Calculations on Ti2NBr in P-6m2, No. 187 (+1% biaxial strain in the (0001) plane) with PBE yield a volume of 14.0 Å³ per atom. Calculations on Co3Ru2Si10 in R-3m, No. 166 with PBEsol yield a volume of 13.4 Å³ per atom. With LDA, we obtain for Pb2TiZrO6 in P4/mmm a volume of 12.8 Å³ per atom. With PBE, we obtain for PdSe (palladium(II) selenide) in P4_2/m, No. 84 (-1.5% biaxial strain in the (001) plane) a volume of 20.2 Å³ per atom. Experimentally, unstrained PdSe (P42/mbc) has a volume of 19.50 Å³/atom (153 K, diffraction). With MACE-MPA-0 (machine-learned potential), we obtain for Ni2PdCo2 in R-3m, No. 166 (at 20 GPa) a volume of 11.1 Å³ per atom. With PBEsol, we obtain for CdO in P42/mnm a volume of 17.0 Å³ per atom. Measurements on CdO (Fm-3m) find a volume of 12.94 Å³/atom (diffraction). With PBE, we obtain for Sn2CGe in P-4m2, No. 115 a volume of 22.6 Å³ per atom. Calculations on GeSiO4 in P2_1, No. 4 (-0.75% biaxial strain in the (001) plane) with PBEsol yield a volume of 14.4 Å³ per atom. With r²SCAN, we obtain for Nb3Hf3C4 in P3m1, No. 156 (at 16 GPa) a volume of 13.1 Å³ per atom. Calculations on Al6Cu2Ir in P2/m, No. 10 (at 4 GPa) with PET-OMAD-S (machine-learned potential) yield a volume of 15.7 Å³ per atom. With PBEsol, we obtain for Pd2Mn in Pnma, No. 62 (-1% biaxial strain in the (001) plane) a volume of 14.0 Å³ per atom. Calculations on LiRhCuBi in F-43m with MACE-MPA-0 (machine-learned potential) yield a volume of 16.3 Å³ per atom. With LDA, we obtain for V2O5 in Pmm2 a volume of 10.1 Å³ per atom. Measurements on V2O5 (Pmmn) find a volume of 12.91 Å³/atom (diffraction). Calculations on R8 germanium (-0.75% biaxial strain in the (11-20) plane) with GFN1-xTB (tight binding) yield a volume of 22.2 Å³ per atom. Measurements on unstrained Ge (Fd-3m) find a volume of 22.64 Å³/atom (298 K, diffraction). Calculations on SnZnO2 in P4mm, No. 99 with PBE+D3(BJ) yield a volume of 16.8 Å³ per atom. Calculations on IrPtGeSi in Pm (-1.5% biaxial strain in the (001) plane) with PET-OMAD-S (machine-learned potential) yield a volume of 14.9 Å³ per atom.